First-principles data

PdNiAuIn (Pmmm) by DFT (LDA) (remark: doubtful) => average Fermi velocity 4.208 10⁵ m/s
Ta₂Mo₃ (C2/m) by rev-vdW-DF2 => formation energy per atom -0.10 eV per atom
UAuCu₄ (F4̄3m), +0.8% uniaxial strain along [001] by DFT-HSE06 (remark: not the ground state) => calculated band gap 0.00 eV; vs experimental value: unstrained UAuCu4 (AuBe5 type, F-43m): band gap = 0 eV (a metal, no gap)
Ag₂CdSiS₂Se₂ (C2) by PBEsol+D3(BJ) (remark: doubtful: it includes the strain energy of another functional's geometry) => formation energy per atom -0.34 eV per atom
thiourea (P2₁/c) by MACE-MPA-0+D3(BJ) (machine-learned potential) => volume 11.6 Å3/atom; vs experimental value: volume = 11.88 Å³/atom (diffraction)
bismuth selenochloride (P2₁/m) by r²SCAN+D3(BJ) => volume 30.0 Å3/atom
Ni2In3 (P-3m1), -1.2% uniaxial strain along [0001] by LDA (VWN) => D(E) averaged from about 0.2 eV below to about 0.2 eV above EF 0.345 states/eV per atom
FePO (P2₁/c) by TASK => calculated band gap 0.00 eV